Formula & Space group & Case & experimental value & Functional & Remark & CBM depth below vacuum [eV] \\
\hline
corundum-type gallium oxide & - & (0001) surface plane, 9.0 Å film & Ga2O3 (C2/m): electron affinity = 4 eV (approximate) & HSE06@PBE & - & 3.65 \\
InSbSTe$_2$ & R3m & ultrathin sheet, 1 layer & - & HSEsol & doubtful & 5.20 \\
gadolinium oxide & - & thin (0001)-oriented layer, about 12 Å thick, with S for the outermost O & - & PBEsol & - & 5.60 \\
chalcopyrite silver gallium selenide & I$\bar{4}$2d & (110) surface plane, 6.3 Å film & - & PBEsol & - & 4.38 \\
anticotunnite sodium sulfide & - & (001) surface plane, 12.5 Å film & - & PBE & - & 2.00 \\
antimony tribromide & C2/m & ultrathin sheet, 1 layer & - & PBE+D3(BJ) & - & 4.20 \\
HfSn$_2$S$_6$ & C2/m & ultrathin sheet, 2 layers & - & r2SCAN & - & 5.62 \\
Sn$_3$S$_5$Se & Cm & ultrathin sheet, 1 layer & - & PBE+D3(BJ) & doubtful & 5.12 \\
Pb2SSe & C2/m & (010) surface, 8.4 Å film & - & LDA & - & 3.80 \\
GaAlP$_2$ & P3m1 & (11$\bar{2}$0) surface plane, 7.8 Å film & - & SCAN & - & 3.90 \\
ZrSSe & P6$_3$mc & ultrathin sheet, 2 layers & - & PBE+D3(BJ) & doubtful & 5.65 \\
tin monoxide & Pbcm & ultrathin sheet, 1 layer & SnO (P4/nmm): electron affinity = 3.8 eV (printed film about 4 nm thick, UPS) & vdW-DF-cx & - & 2.68 \\
litharge (lead(II) oxide) & - & ultrathin sheet, 1 layer & - & LDA & - & 2.33 \\
monoclinic ordered GeS$_{0.25}$Se$_{0.25}$Te$_{0.5}$ & Cm & (010) face, film thickness 6.0 Å & - & PBEsol & - & 4.27 \\
indium monoselenide & Pnnm & (001) surface plane, 6.2 Å film & InSe (layered, R3m): electron affinity = 4.45 eV (few layers) & PBEsol+D3(BJ) & - & 4.69 \\
BiSb3Se2Te4 & Cm & (010) surface, 8.4 Å film & - & LDA & - & 4.38 \\
orthorhombic magnesium silicon nitride & Pna2$_1$ & (010) surface plane, 16.2 Å film & - & HSE06@PBE & - & 2.08 \\
Janus SnSSe & P3m1 & ultrathin sheet, 1 layer & - & LDA & doubtful & 5.30 \\
CaCd$_2$P$_2$ & P$\bar{3}$m1 & (11$\bar{2}$0) surface plane, 6.5 Å film & - & PBE+D3(BJ) & - & 4.07 \\
B$_4$N$_3$P & R$\bar{3}$m & ultrathin sheet, 2 layers & - & r²SCAN+D3(BJ) & - & 2.92 \\
carbon dioxide & P3$_1$21 & (0001) surface plane, 6.1 Å film & - & r2SCAN & - & 3.95 \\
MgCd$_2$ZnTe$_4$ & Cm & (010) surface plane, 6.9 Å film & - & PW91 & - & 3.67 \\
beta-gallium(III) selenide & Cc & (010) surface plane, 5.8 Å film & - & PBE0@PBE & - & 3.51 \\
Li$_2$SnN$_2$ & P$\bar{3}$m1 & (11$\bar{2}$0) surface plane, 4.9 Å film & - & PBEsol & - & 3.80 \\